At the DFT-PBEsol level, MgCoNi₂C [No. 123] (sheared by +1.5% between the [100] and [001] axes) shows a Fermi-level density of states of 0.681 states/eV per atom, a strain energy Es of 0.638 meV per atom and a shear stress of 1.246 GPa.
At the DFT-PBE level, TiCoCu2 [P4mm] (+0.5% biaxial strain in the (001) plane) shows a Fermi-level density of states of 0.504 states/eV per atom, a mean carrier speed at the Fermi energy of 3.267 10⁵ m/s and a strain energy Es of 0.226 meV per atom.
At the DFT (LDA) level, Co₂Cu₂InTl [No. 187] shows a Fermi-level density of states of 0.858 states/eV per atom, a spin polarisation in the vicinity of the Fermi level of -46.02 % and a maximum site-projected spin moment of 1.159 μB.
According to DFT (LDA), Ni [No. 194] has a Fermi-level density of states of 1.796 states/eV per atom, a mean carrier speed at the Fermi energy of 2.106 10⁵ m/s, a spin polarisation in the vicinity of the Fermi level of -80.26 % and a maximum site-projected spin moment of 0.628 μB. As measured, Ni (fcc, Fm-3m) has an ordered moment of 0.6 μB (for Ni, 0 K, neutron diffraction).
At the DFT (r2SCAN) level, T′-Nd₂CuO₄ ((001) in-plane biaxial strain of -3%) shows a Fermi-level density of states of 1.615 states/eV per atom, a spin polarisation in the vicinity of the Fermi level of 95.11 % and a maximum site-projected spin moment of 2.819 μB. Experiment gives unstrained Nd2CuO4 (I4/mmm) an ordered moment of 1.3 μB (for Nd, 0.4 K, neutron diffraction).
According to rVV10, MoReTe4 [P-6m2] (at 1 GPa) has a Fermi-level density of states of 0.656 states/eV per atom, a spin polarisation in the vicinity of the Fermi level of 33.01 % and a maximum site-projected spin moment of 0.423 μB.
According to optB88-vdW, Heusler MgNi₂In [No. 225] ((001) in-plane biaxial strain of -0.75%) has a Fermi-level density of states of 0.587 states/eV per atom, a mean carrier speed at the Fermi energy of 6.003 10⁵ m/s, a strain energy Es of 0.450 meV per atom and an average in-plane stress (tensile positive) of -0.650 GPa.
According to DFT-PBE, Ti [No. 229] has a Fermi-level density of states of 2.211 states/eV per atom and a mean carrier speed at the Fermi energy of 2.981 10⁵ m/s.
According to rVV10, WVS₂Te₂ [No. 156] (lattice parameters set to WMoS₂Te₂ values) has a Fermi-level density of states of 0.288 states/eV per atom, a spin polarisation in the vicinity of the Fermi level of -71.91 % and a maximum site-projected spin moment of 0.666 μB.
At the LDA (VWN) level, Ti₂CN [No. 123] ((001) in-plane biaxial strain of +1%) shows a Fermi-level density of states of 0.324 states/eV per atom and a mean carrier speed at the Fermi energy of 5.914 10⁵ m/s.
At the DFT-PBEsol level, Tl₂TaNbS₅O [No. 47] (remark: doubtful) shows a Fermi-level density of states of 0.221 states/eV per atom.
According to PBE+D4, In₂O [No. 224] has a Fermi-level density of states of 0.480 states/eV per atom.
According to r2SCAN+D3(BJ), Ta2NbC3 [P-3m1] (remark: doubtful) has a Fermi-level density of states of 0.277 states/eV per atom.
According to LAK, NbMo [No. 65] has a Fermi-level density of states of 0.674 states/eV per atom and a mean carrier speed at the Fermi energy of 7.186 10⁵ m/s.
At the LDA (VWN) level, ordered TiSeS₀.₅Te₀.₅ [No. 156] shows a Fermi-level density of states of 0.557 states/eV per atom.
According to DFT-PBEsol, VMoSe3S [P3m1] has a Fermi-level density of states of 0.229 states/eV per atom, a spin polarisation in the vicinity of the Fermi level of -27.65 % and a maximum site-projected spin moment of 1.030 μB.